DFT results

With DFT-r2SCAN, we obtain for a Bi-on-Ti substitution in Ti₂GaN in P6₃/mmc (sublattice concentration 1/16) a unit-cell edge length a of 3.021 Å, a c-axis lattice parameter of 13.62 Å, a mean dopant-site bond length (CN = 3) of 2.674 Å and a relative variation of the volume per atom of 4.415 %.
Calculations on a Sm-on-Y substitution in YScGa in P4/nmm (sublattice concentration 1/8) with DFT-PBEsol yield a unit-cell edge length a of 4.286 Å, a c-axis lattice parameter of 7.641 Å, a mean dopant-site bond length (CN = 13) of 3.437 Å and a relative variation of the volume per atom of 0.731 %.
Calculations on LaPb in I4₁/amd with DFT-r2SCAN yield a unit-cell edge length a of 4.748 Å, a c-axis lattice parameter of 11.47 Å, a D_calc of 8.887 g/cm^3, an avg. NN distance rNN of 3.358 Å and a minimum nearest-neighbour distance of 3.358 Å.
Calculations on an In-on-Cd substitution (site 1 of 4) in Mg₃Cd₄S₆Se in Cm (sublattice concentration 1/8) with DFT-r2SCAN yield a unit-cell edge length a of 13.70 Å, a lattice parameter b of 4.130 Å, a c-axis lattice parameter of 12.39 Å, a mean dopant-site bond length (CN = 4) of 2.669 Å and a relative variation of the volume per atom of 1.254 %.
With DFT-r2SCAN, we obtain for an In-on-Ge substitution (next to 1 C) in SnGe₄C in Cm (doped with 12.5% indium) a unit-cell edge length a of 13.21 Å, a lattice parameter b of 3.694 Å, a c-axis lattice parameter of 5.705 Å, a d_avg (doped site to nearest atom) of 2.197 Å and a relative variation of the volume per atom of 3.031 %.
With DFT-r2SCAN, we obtain for LaPtGeSi in P21/m a unit-cell edge length a of 4.355 Å, a lattice parameter b of 4.342 Å and a c-axis lattice parameter of 8.883 Å.
Calculations on a Se-on-O substitution (14-fold site) in La₃SiN₃O₂ in Fmm2 (sublattice concentration 1/8) with DFT-r2SCAN yield a unit-cell edge length a of 9.988 Å, a lattice parameter b of 11.07 Å, a c-axis lattice parameter of 9.900 Å, a mean dopant-site bond length (CN = 14) of 3.224 Å and a relative variation of the volume per atom of 6.192 %.
With DFT-HSE06, we obtain for a S-on-O substitution in Lu₂O₃ in R3̄c (sublattice concentration 1/18) a unit-cell edge length a of 5.704 Å, a c-axis lattice parameter of 15.16 Å, a mean dopant-site bond length (CN = 4) of 2.610 Å and a relative variation of the volume per atom of 3.656 %.
Calculations on CdSe in C2 with DFT-PBEsol yield a unit-cell edge length a of 7.286 Å, a lattice parameter b of 4.208 Å, a c-axis lattice parameter of 9.748 Å, a D_calc of 6.381 g/cm^3, an avg. NN distance rNN of 2.652 Å and an average distance from Se to its 4 nearest neighbors of 2.658 Å. As measured, CdSe (P63mc) has a density of 5.653 g/cm³.
With DFT-HSE06, we obtain for Rb₂LiCoCl₆ in P3̄m1 a unit-cell edge length a of 7.017 Å, a c-axis lattice parameter of 6.041 Å, a D_calc of 2.898 g/cm^3, an avg. NN distance rNN of 2.524 Å and a minimum nearest-neighbour distance of 2.264 Å.
With DFT-HSE06, we obtain for Rb₂In₂As₂O in C2/m a unit-cell edge length a of 13.06 Å, a lattice parameter b of 4.300 Å, a c-axis lattice parameter of 8.148 Å, a D_calc of 4.795 g/cm^3, an avg. NN distance rNN of 2.545 Å and a conventional unit-cell parameter β of 121.0 degrees.
With DFT-HSE06, we obtain for InAl₅As₆ in C2 a unit-cell edge length a of 5.750 Å, a lattice parameter b of 17.24 Å and a c-axis lattice parameter of 5.750 Å.
Calculations on Co substituting for Rh in B2 RhAl in Pm-3m (1 in 16) with DFT-r2SCAN yield a unit-cell edge length a of 2.970 Å, a mean dopant-site bond length (CN = 8) of 2.535 Å and a relative variation of the volume per atom of -0.800 %.
With DFT-r2SCAN, we obtain for a Cu-on-Ti substitution in corundum-type Ti₂O₃ (sublattice concentration 1/16) a unit-cell edge length a of 5.081 Å, a c-axis lattice parameter of 13.82 Å, a mean dopant-site bond length (CN = 6) of 2.233 Å and a relative variation of the volume per atom of -0.105 %.
With DFT-r2SCAN, we obtain for HfPd₄Al₃ in R3̄m a unit-cell edge length a of 4.414 Å, a c-axis lattice parameter of 21.75 Å, a D_calc of 9.299 g/cm^3, an avg. NN distance rNN of 2.632 Å and a minimum nearest-neighbour distance of 2.574 Å.
With DFT-PBEsol, we obtain for zircon-type NdVO₄ a unit-cell edge length a of 7.280 Å and a c-axis lattice parameter of 6.369 Å. When NdVO4 (I41/amd) is measured, a = 7.331, c = 6.436 Å (powder).